{"compound": "Mn4WTi5", "space_group": "P4/mmm", "method": "r2SCAN", "unit cell dimension a [Å]": 2.971, "c-axis lattice parameter [Å]": 15.40, "density [g/cm³]": 7.853, "mean nearest-neighbour (NN) spacing [Å]": 2.567, "shortest Ti nearest-neighbour distance [Å]": 2.515, "d_max from Ti to its first coordination shell [Å]": 2.971}
{"compound": "Hg2CdMgSe4", "space_group": "P-1", "system": "-1.2% isotropic strain within the (010) plane", "method": "r2SCAN", "unit cell dimension a [Å]": 4.568, "lattice constant b [Å]": 7.118, "c-axis lattice parameter [Å]": 13.29, "density [g/cm³]": 6.695, "mean nearest-neighbour (NN) spacing [Å]": 2.529, "shortest Hg nearest-neighbour distance [Å]": 2.496}
{"compound": "C14H14N4O6", "space_group": "P-1", "experiment": "a = 3.671, b = 7.603, c = 12.478 Å (single crystal, 100 K, single-crystal X-ray diffraction, on the paper's own axes)", "method": "r2SCAN+D3(BJ)", "remark": "doubtful: two programs disagree under rVV10", "unit cell dimension a [Å]": 3.637}
{"compound": "Zn5NiTi2", "space_group": "I4/mmm", "method": "r2SCAN", "unit cell dimension a [Å]": 3.874, "c-axis lattice parameter [Å]": 14.78, "density [g/cm³]": 7.207, "mean nearest-neighbour (NN) spacing [Å]": 2.610, "shortest Zn nearest-neighbour distance [Å]": 2.577, "d_max from Zn to its first coordination shell [Å]": 2.855}